DFT results

AlB2-type tantalum diboride by PET-MAD-S 1.6 (machine-learned potential) (remark: without LO-TO splitting) → highest Γ-point phonon frequency 831 1/cm
Ge6S3Se2Te (C2/m) by DFT-PBEsol (remark: without LO-TO splitting) → highest Γ-point phonon frequency 216 1/cm
rhombohedral SnLa2Te (R-3m, no. 166) by DFT-HSE06 (remark: without LO-TO splitting) → highest Γ-point phonon frequency 134 1/cm
tetragonal AuLaSb2 (P4/nmm, no. 129) by DFT-PBEsol (remark: without LO-TO splitting) → highest Γ-point phonon frequency 159 1/cm
rhombohedral Ge5SSe2Te2 (R3m, no. 160) by DFT-r2SCAN (remark: without LO-TO splitting) → highest Γ-point phonon frequency 244 1/cm
tetragonal ZnNaRb2F6 (I4/mmm, no. 139), cell parameters taken from K2NaZnF6 by PET-MAD-S 1.6 (machine-learned potential) (remark: without LO-TO splitting) → highest Γ-point phonon frequency 500 1/cm
B2 nickel monoaluminide (Pm-3m, no. 221), [110] axis strained uniaxially by +2% by EAM (force field) (remark: without LO-TO splitting) → highest Γ-point phonon frequency 329 1/cm
orthorhombic Hg2MgS3 (Imm2, no. 44) by DFT-PBEsol (remark: without LO-TO splitting) → highest Γ-point phonon frequency 344 1/cm
monoclinic Ga2In2AsSbP2 (Pm, no. 6), under 2 GPa pressure by DFT-PBEsol (remark: without LO-TO splitting) → highest Γ-point phonon frequency 368 1/cm
tetragonal NiTi2Si (P4/mmm, no. 123) by DFT-PBEsol (remark: without LO-TO splitting) → highest Γ-point phonon frequency 388 1/cm
monoclinic HgCd5O6 (C2/m, no. 12) by DFT-r2SCAN (remark: without LO-TO splitting) → highest Γ-point phonon frequency 439 1/cm
tetragonal CuNa2RbO2 (I4/mmm, no. 139) by PET-MAD-S 1.6+D3(BJ) (machine-learned potential) (remark: without LO-TO splitting) → highest Γ-point phonon frequency 615 1/cm
SiC (Imm2), +3% biaxial strain in the (001) plane by DFT-PBEsol (remark: without LO-TO splitting) → highest Γ-point phonon frequency 844 1/cm [experiment: unstrained SiC (3C (zinc blende), F-43m): highest zone-centre phonon = 797.5 cm⁻¹ (292 K, FTIR reflectance)]
orthorhombic ZnMgO2 (Pmmn, no. 59), biaxially strained by +1% in the (100) plane by DFT-PBEsol (remark: without LO-TO splitting) → highest Γ-point phonon frequency 522 1/cm
monoclinic Ni2Co3 (C2/m, no. 12) by PET-OMat-S (machine-learned potential) (remark: without LO-TO splitting) → highest Γ-point phonon frequency 258 1/cm
tetragonal InAgCl4 (I-4, no. 82), under 6 GPa pressure by DFT (LDA) (remark: doubtful: it relaxed to a cell whose proportions differ from the given one's by over 8%; without LO-TO splitting) → highest Γ-point phonon frequency 341 1/cm
Ti5In (P-62m) by SevenNet-l3i5 (machine-learned potential) (remark: without LO-TO splitting) → highest Γ-point phonon frequency 193 1/cm
rhombohedral palladium dioxide (R-3m, no. 166) by r2SCAN+D3(BJ) (remark: without LO-TO splitting) → highest Γ-point phonon frequency 597 1/cm
trigonal Al2GaP3 (P31m, no. 157) by DFT-r2SCAN (remark: without LO-TO splitting) → highest Γ-point phonon frequency 440 1/cm
Ti2TaS5Se (P3m1) by r2SCAN+D3(BJ) (remark: without LO-TO splitting) → highest Γ-point phonon frequency 405 1/cm
trigonal PtSnS2Te2 (P3m1, no. 156) by r2SCAN+rVV10 (remark: doubtful: it relaxed to a cell whose proportions differ from the given one's by over 8%; without LO-TO splitting) → highest Γ-point phonon frequency 306 1/cm
Pt2Cu2Al (I4/mmm) by DFT-r2SCAN (remark: without LO-TO splitting) → highest Γ-point phonon frequency 355 1/cm
triclinic IBr3 (P-1, no. 2), under 1 GPa pressure by PET-OMAD-S+D3(BJ) (machine-learned potential) (remark: without LO-TO splitting) → highest Γ-point phonon frequency 224 1/cm
trigonal calcium nitride (P-3m1, no. 164), biaxially strained by +2.4% in the (10-10) plane by DFT-r2SCAN (remark: without LO-TO splitting) → highest Γ-point phonon frequency 426 1/cm